Computed values

Within DFT-LDA, ordered Hf0.25Zr0.5Ti0.25O2 [R3m, no. 160] is found to have a theoretical band gap of 1.95 eV.

Ca2O6PbZr [P4/mmm, no. 123] was studied in GGA-PBEsol, where its CBM effective mass equals 0.31 m_0.

Within GGA-PBE, AuPb4Rh [I422, no. 97] (+1% biaxial strain in the (001) plane) is found to have a strain perpendicular to the (001) plane of -0.870 %.

Within r²SCAN, B1 AgCl is found to have a theoretical min. direct gap of 3.540 eV. Experimentally, it has a smallest direct gap of 5.15 eV.

Within DFT-LDA, SnO [Pmn21] (-2% biaxial strain in the (010) plane) is found to have an average volume per atom of 17.2 Å³ per atom. Experimentally, unstrained SnO (P4/nmm) has a volume of 17.46 Å³/atom (diffraction).

brizziite (NaO3Sb) was studied in GGA-PBE, where its K_0 equals 71 GPa.

A two-dimensional crystal of BrClCo (+0.5% biaxial strain in its plane) was studied in MACE-MPA-0 (machine-learned potential), where its E_strain equals 0.338 meV/atom and its mean in-plane stress (σ_xx + σ_yy)/2 (negative in compression) equals 0.281 N/m.

NiPtSi2 [P4mm, no. 99] (+3% uniaxial strain along [100], other dimensions held) was studied in rev-vdW-DF2, where its near-Fermi-level density of states (DOS, window half-width ≈ 0.2 eV) equals 0.274 states/eV per atom, its Fermi-surface average of v_F equals 5.590 10⁵ m/s, its E_strain equals 7.233 meV/atom and its uniaxial stress σ (positive in tension) equals 5.586 GPa.

NiSi2 [Fm-3m, no. 225] (+1.8% shear strain between [001] and [110]) was studied in GGA-PBEsol (remark: without LO-TO splitting), where its ω_max(Γ) equals 337 cm⁻¹.

BBaF10P [P-62m, no. 189] (+0.5% biaxial strain in the (0001) plane) was studied in GGA-PBE, where its CBM effective mass equals 0.71 m_0.

Within GGA-PBE, Co3NZn [Pm-3m, no. 221] (no spin) is found to have an average volume per atom of 10.3 Å³ per atom.

Within GGA-PBEsol, Fe2NiPt [Pmmm, no. 47] (+4.5% biaxial strain in the (010) plane) is found to have an average volume per atom of 12.6 Å³ per atom.

O4ScTa [Pnc2, no. 30] was studied in GGA-PBEsol, where its orientationally averaged effective hole mass (harmonic average) equals 2.510 m_0, its Voigt–Reuss–Hill shear modulus equals 74.52 GPa, its polycrystalline Young's modulus (Hill) equals 196.6 GPa, its Poisson's ratio from the Hill-averaged bulk and shear moduli equals 0.319 and its longitudinal wave velocity of the polycrystalline aggregate equals 6.353 km/s.

Within WC, rock salt NiO (+2.4% biaxial strain in the (001) plane, other dimensions held) (remark: not the ground state; doubtful) is found to have a total magnetic moment per atom of 0.89 μ_B/atom.

Within revPBE, C5Ge3Nb2 [R3m, no. 160] (on the lattice of Nb2Si3C5) is found to have a near-Fermi-level density of states (DOS, window half-width ≈ 0.2 eV) of 0.363 states/eV per atom.

A two-dimensional crystal of ordered ZrS0.25Se1.75 was studied in GGA-PBE, where its lattice constant a equals 3.793 Å, its lattice constant b equals 13.10 Å, its average nearest-neighbour interatomic distance equals 2.667 Å, its thickness between the outermost atoms equals 3.224 Å, its minimum first-shell distance around S equals 2.565 Å and its longest S–X distance (X = first-shell neighbor) equals 2.570 Å.